Simulation summary

compound; symmetry; system; experiment; functional; remark; calculated bandgap energy [eV]
MnPSe4; P-1; -; -; HSE06; -; 0.00
Ti₃WAu₂; P4/mmm, tetragonal; -; -; PBEsol+SOC; -; 0.00
Ba₂Sc₂O₅; P4/mmm, tetragonal; at a pressure of 6 GPa; -; HSE06; -; 3.01
Pb3S2Se; Cmcm; -; -; M08-HX; -; 3.22
C40 chromium disilicide; -; at a pressure of 10 GPa; CrSi2 (C40, P6222) at ambient pressure: band gap = 0.35 eV (thermal gap, resistivity and Hall effect); GW (G0W0 from r2SCAN); -; 0.56
Cs₆AgAu₃I₂; I4mm, tetragonal; -; -; HSE06; -; 1.32
Hg4SSe3; Cm; -; -; r2SCAN0; -; 0.58
NiAu₃; I4/mmm, tetragonal; -; -; HSEsol; -; 0.00
Nb₂Mo₄CuPt; Pmmm, orthorhombic; -; -; HSE06; -; 0.00
Lu2O2Te; P-3m1; -1% biaxial strain in the (10-10) plane; -; DD-RSH-CAM+SOC; -; 1.08
kesterite-type copper zinc tin sulfide; -; -; -; HSE06; -; 1.31
indium monosulfide (InS); R3m, rhombohedral; (0001) biaxial strain, ε = -2.4%; unstrained InS (Pnnm): band gap = 1.9 eV (single crystal, 300 K, optical measurements); HSEsol; -; 2.04
ottemannite (tin sesquisulfide); -; +1.5% axial strain along [010] at fixed cross-section; unstrained Sn2S3 (Pnma): band gap = 1.1 eV (single crystal, XPS and inverse photoemission); PBEsol0; -; 1.94
ScAl5N6; P-4m2; -0.8% biaxial strain in the (110) plane; -; GW (G0W0 from r2SCAN); doubtful: the step to a band edge, which was taken from another method's bands, may not hold here; 4.06
B₂PAs; I4̄2d, tetragonal; (100) biaxial strain, ε = +0.8%; -; AM05; -; 1.01
Ga3Al3P4As2; Pmm2; -; -; HSE06; -; 2.04
Mo₂S₂SeTe; Cm, monoclinic; (100) biaxial strain, ε = -2%; -; rVV10; -; 0.67
Si₂C₃; I4̄m2, tetragonal; at a pressure of 10 GPa; -; PBEsol+D3(BJ); -; 0.99
Tl2ZrBr5I; I4mm; on the lattice of Cs2ZrBr5I; -; evGW@r2SCAN; -; 5.01
In₂Al₃As₄Sb; Cm, monoclinic; -; -; LDA; -; 0.74
AuGeAs₂; C2/m, monoclinic; at a pressure of 10 GPa; -; AM05; -; 0.00
MgZn₃S₂Se₂; R3m, rhombohedral; +1% axial strain along [0001] at fixed cross-section; -; BEEF-vdW; -; 1.38
NiAs-type magnesia; -; -; MgO (rock-salt, Fm-3m): band gap = 7.8 eV (approximate); B1WC; -; 4.54
In₂PSb; Cm, monoclinic; -; -; MN15; -; 1.44
Ba4BiSb3O10; P1; -; -; r2SCAN; -; 2.29
MgLa2HfO6; R-3; -; -; HSEsol; -; 6.27
Al3BP3As; Pmm2; -0.75% biaxial strain in the (001) plane; -; DD-RSH-CAM; -; 1.41
PbBiO₂F; P2₁/m, monoclinic; -; -; DD-r2SCANH; -; 4.02
SrSbS₂Cl; C2/m, monoclinic; -; -; HSE06; -; 2.16
Pb₂AlNbO₆; Fm3̄m, cubic; -; -; GW (G0W0 from PBEsol); -; 3.29
Sr2FeO2F2; I4/mmm; -; -; HSE03; doubtful; 1.67
Cs₂CaCl₄; I4/mmm, tetragonal; -; -; HLE16; -; 6.13